At the WC level, NaInS2 in P-3m1 shows a formation enthalpy of -1.03 eV/atom. According to PBEsol, CuPt-ordered GaP0.5As0.5 has a Hill-averaged shear modulus GH of 47.92 GPa, a Hill-averaged Young's modulus of 118.9 GPa, an elastic stiffness c11 of 148.3 GPa, an elastic stiffness c12 of 44.67 GPa and an elastic stiffness c13 of 35.71 GPa. According to rMS-RPBEl, rhombohedral F3Pd in R-3c, rhombohedral has a volume per atom of 14.8 Å³ per atom. As measured, F3Pd (R-3c) has a volume of 12.78 Å³/atom (diffraction). According to LDA, tetragonal CaIrSn in P4/nmm, tetragonal has a N(E) within ~0.2 eV of EF of 0.491 states/eV per atom. At the PET-OMat-S (machine-learned potential) level, monoclinic AgAl4Mg in C2/m, monoclinic (+1.6% biaxial strain in the (001) plane) shows a volume per atom of 17.8 Å³ per atom. At the r2SCAN level, tetragonal Al4NSb3 in I-42m, tetragonal (+4.5% uniaxial strain along [110]) shows a strain energy Es of 14.20 meV per atom and a σ_uniaxial (tensile > 0) of 4.255 GPa. According to HSE06+D3, Ca2Al2Se5 in P-3m1 (+1.5% biaxial strain in the (0001) plane, other dimensions held) (remark: without LO-TO splitting) has a top zone-centre optical mode of 469 cm^-1. At the PBEsol level, tetragonal Al5TiY4 in P4/mmm, tetragonal shows a total magnetic moment per atom of 0.07 μ_B/atom. At the PBEsol level, hexagonal B4YZr in P6/mmm, hexagonal shows a volume per atom of 10.9 Å³ per atom. According to PBEsol, LuSi in Cmcm (on the lattice of HfSi) (remark: without LO-TO splitting) has a top zone-centre optical mode of 434 cm^-1. According to r2SCAN, tetragonal CaCsH4Rb in I4mm, tetragonal (remark: without LO-TO splitting) has a top zone-centre optical mode of 1095 cm^-1. At the rev-vdW-DF2 level, rhombohedral ordered ReSTe0.75Se0.25 in R3m, rhombohedral (+1% biaxial strain in the (0001) plane, other dimensions held) shows a N(E) within ~0.4 eV of EF of 0.113 states/eV per atom, a strain energy Es of 2.634 meV per atom and an average in-plane stress (σxx + σyy)/2 (tensile > 0) of 1.937 GPa. At the r2SCAN level, MnRuP4 in P2/m shows a total magnetic moment per atom of 0.17 μ_B/atom. At the optB88-vdW level, Y3LiAl3Ge2 in P-62m shows a N(E) within ~0.2 eV of EF of 0.404 states/eV per atom. At the optB88-vdW level, trigonal C5MoSi3Ti in P3m1, trigonal shows a volume per atom of 11.6 Å³ per atom. According to HISS, Al7As4Sb3 in R3m has a volume per atom of 25.3 Å³ per atom.